With PBEsol, we obtain for a neutral carbon-on-nitrogen antisite (CN) in tetragonal Zr₂CN in P4/mmm, No. 123 (32-atom cell, from the pure elements) a formation energy of 1.98 eV.
Calculations on sulfur replacing arsenic (SAs) in trigonal SrCu₂As₂ in P3̄m1, No. 164 (25% S) with r2SCAN yield a lattice constant a of 4.025 Å, a lattice constant c of 7.179 Å, a mean distance from the doped site to its 4 nearest neighbours of 2.455 Å and a change in volume per atom of -2.331 %.
With PW91, we obtain for a (010)-oriented orthorhombic In₂AlP₃ surface in Imm2, No. 44 (18.2 Å film) an electron affinity of 4.06 eV.
Calculations on hexagonal TiTaAlC in P6₃mc, No. 186 with PBE yield a lattice constant a of 3.073 Å, a lattice constant c of 13.86 Å, a density of 7.847 g/cm³, a mean distance to the nearest neighbour of 2.318 Å and a shortest distance between two atoms of 2.113 Å.
Experiment gives the (110) surface of TiO2 (P42/mnm) an ionisation energy of 8 eV ((110) face). Calculations on a (110)-oriented rutile TiO₂ surface in P4₂/mnm, No. 136 (13.0 Å film) with PBEsol+U yield an ionization energy of 7.26 eV.
With PBE+D3(BJ), we obtain for Bi substituting for S (next to 3 Mo) in NbMoS4 in P-6m2 (25% Bi) a density of states within about 0.4 eV of the Fermi level of 0.622 states/eV per atom.
With r2SCAN, we obtain for a (110)-oriented B1 AlN surface (4.3 Å film) a mean distance to the nearest neighbour of 1.973 Å, a distance between the film's outermost nuclei of 2.773 Å and a shortest distance between two atoms of 1.956 Å.
Calculations on a (112̄0)-oriented trigonal MnFe₂Co surface in P3m1, No. 156 (4.9 Å film) with PBE (remark: doubtful) yield a computed band gap of 0.00 eV.
With PET-OMat-S (machine-learned potential), we obtain for a neutral tantalum vacancy (VTa) in alpha-Ta₂C in P3̄m1, No. 164 (27-atom cell, C-rich) a formation energy of 3.27 eV.
With SevenNet-l3i5 (machine-learned potential), we obtain for monoclinic Sn₂Ge₃Se₂Te₂S in Cm, No. 8 a volume of 27.5 Å³/atom.
With BLYP, we obtain for a (112̄0)-oriented trigonal TaNbN surface in P3m1, No. 156 (6.2 Å film) (remark: doubtful: it includes the strain energy of another functional's geometry) a surface energy of 2.17 J/m2.
Calculations on a sheet of Bi2Te2S in R3m (1 layer) with PBE+D3(BJ) (remark: doubtful) yield a hole mass (harmonic mean over directions) of 0.676 m_e.
With PBE, we obtain for the (010) surface of TiNbSi4 in Amm2 (3.5 Å film) a work function of 4.75 eV.
Experiment gives undoped TlInTe2 (I4/mcm) a band gap of 0.86 eV (indirect). Calculations on lead replacing indium (PbIn) in tetragonal TlInTe₂ (25% Pb) with revTPSS yield a computed widest gap near the Fermi level of 0.295 eV and a computed gap between filled and empty levels of 0.000 eV.
With PBE, we obtain for ScCuP2 in P4/nmm a volume of 15.1 Å³/atom.
Calculations on the (110) surface of AgPb in Pm-3m (12.9 Å film) with revPBE (remark: doubtful: it includes the strain energy of another functional's geometry) yield a surface energy of 0.32 J/m2.